crystal, space group, system, measured, functional, remark, calculated band gap [eV]
GaBPAs, "R3m, rhombohedral", "+2.4% (0001) biaxial strain, out-of-plane dimension fixed", -, evGW0@r2SCAN, -, 1.69
krypton (Kr), "P6₃/mmc, hexagonal", -, "Kr (solid, Fm-3m): band gap = 11.7 eV (20 K, optical absorption)", HSE06+D3, -, 8.64
MgBe₄SSe₄, "R3m, rhombohedral", (101̄0) in-plane biaxial strain of +3%, -, DFT-HSE06, -, 2.82
ScTaO4, P21, -, -, DFT-HSE06, -, 4.67
InGaPSb, R3m, -, -, DFT-HSE06, -, 0.00
YbMnSb₂, "P4/nmm, tetragonal", ↑↓↑↓ spin order, -, BLYP, 4f levels left out, 0.00
Rb₅CuO₂Te, "P4/mmm, tetragonal", lattice fixed to that of Cs₅CuO₂Te, -, DFT-HSE06, -, 1.87
PbH3BrClF, Pnma, at 2 GPa, -, DD-RSH-CAM, -, 5.17
RuNb₃C₂N₂, "P3m1, trigonal", lattice fixed to that of TaNb₃C₂N₂, -, HSE12+SOC, -, 0.00
Ti₄NbCo₅, "P4/mmm, tetragonal", pressurized to 4 GPa, -, DFT-r2SCAN, -, 0.00
UPt₂In, "I4/mmm, tetragonal", (001) in-plane biaxial strain of +3%, -, DFT-PBEsol, -, 0.00
SiCN₂, "Pmn2₁, orthorhombic", -, -, HSE06+D3(BJ), -, 2.81
Mg₂ZnSe₂Te, "I4̄m2, tetragonal", shear strain of +3.38% between the [100] and [001] directions, -, GW (G₀W₀@r2SCAN), -, 3.16
ZrNi2In5, I4/mmm, +1% biaxial strain in the (001) plane, -, vdW-DF2, -, 0.00
LaPtSbO₆, "P312, trigonal", (101̄0) in-plane biaxial strain of -1.6%, -, DFT-HSE06, -, 4.22
V₃Cr₄, "R3̄, rhombohedral", pressurized to 7.5 GPa, -, MS2, -, 0.00
Nb₂Mo₅W₅, "P2/c, monoclinic", -, -, DFT-HSE06, -, 0.00
La₂CCl₂, "P3̄m1, trigonal", -, -, r2SCAN+D3(BJ), -, 0.68
MgZn₂Cl₆, "C2/m, monoclinic", (001) in-plane biaxial strain of -1.5%, -, PBE0, -, 6.69
orthorhombic BeSiN2, Pna21, -0.5% biaxial strain in the (010) plane, -, DFT-HSE06, -, 6.51
SO2, Aea2, -2% uniaxial strain along [010], -, evGW0@r2SCAN, -, 7.42
K₂Li₄Ac₂BiSb₃, "Cm, monoclinic", lattice fixed to that of Rb₂Li₄Ac₂BiSb₃, -, DFT-HSE06, -, 1.10
In₆MoO₁₂, "R3̄, rhombohedral", -, -, GW (G₀W₀@HSE06), -, 3.85
Cu3AsS4, Pm, -, Cu3AsS4 (Pmn21): band gap = 1.24 eV, DFT-PBEsol, -, 0.00